the B1 RbCl(001) surface (t_film = 16.4 Å) was studied in PET-OMAD-S (machine-learned potential), where its surface energy σ equals 0.1 J/m².
Within DFT (LDA), MoGeSi (I4mm) is found to have a near-Fermi-level density of states (DOS, window half-width ≈ 0.2 eV) of 0.134 states/eV per atom.
Within DFT-r2SCAN, GaAs is found to have a volume of 23 Å^3/atom. Measurements on it find a volume of 22.59 Å³/atom (diffraction).
Within PET-OMat-S+D3(BJ) (machine-learned potential), Cs2Ge2ICl2Br3 (P1) is found to have a polycrystalline shear modulus in the Voigt-Reuss-Hill approximation of 7.62 GPa, a VRH Young's modulus of 19.17 GPa, a highest Γ-point phonon frequency of the simulation cell of 254.1 cm^-1 and a mixing energy relative to Cs2Ge2Cl3Br3 and Cs2Ge2I3Br3 in the Cm structure of 5.716 meV atom⁻¹.
Within DFT-PBE, B1 TiC is found to have a lattice parameter along the a axis of 4.334 Å, a density of 4.885 g/cm³, a mean nearest-neighbour (NN) spacing of 2.167 Å and a minimum atomic pair distance r_min of 2.167 Å. Measurements on it find a = 4.31 Å (recommended value from several X-ray determinations) and a density of 4.93 g/cm³ (face-centred cubic, 298 K).
A (11-20) surface slab of AlNi (approximately 8 Å thick, {110} in cubic notation) was studied in DFT-PBEsol, where its work function Φ equals 4.1 eV.
the ordered In0.25Ga0.25Al0.5N(11-20) surface (P3m1, trigonal) (t_film = 6.5 Å) was studied in DFT-PBE, where its VBM depth below vacuum equals 5.5 eV.
Within PET-OMat-S (machine-learned potential), ordered LiZnAs0.25P0.75 (P-43m, cubic) is found to have a volume of 16 Å^3/atom.
Within optB88-vdW, a neutral Ge-on-Si antisite (site 1 of 7) in GeSi7 (C2/m) (32-atom cell, Ge-rich) (remark: doubtful: it includes the strain energy of another functional's geometry) is found to have a defect formation energy of 0.1 eV.
TiSi (Cmmm, orthorhombic) was studied in AM05 (remark: doubtful: it includes the strain energy of another functional's geometry), where its ΔH_f equals -0.6 eV per atom. As measured, TiSi (Pnma) has a formation enthalpy of -164.6 kJ/mol (298 K).
A sheet of 2H-MoTe2 (P63/mmc) (1 layer) was studied in DFT-r2SCAN, where its hole effective mass (harmonic mean over directions) equals 0.637 m_0.
Within DFT-r2SCAN, a substitutional Sr impurity at the La site in alpha-ThSi2-type LaSi2 (on 1 of 10 sublattice sites) is found to have a lattice parameter along the a axis of 4.390 Å, a unit-cell parameter c of 13.66 Å, an average distance from the dopant site to its 12 nearest neighbors of 3.271 Å and a relative variation of the volume per atom of 0.427 %.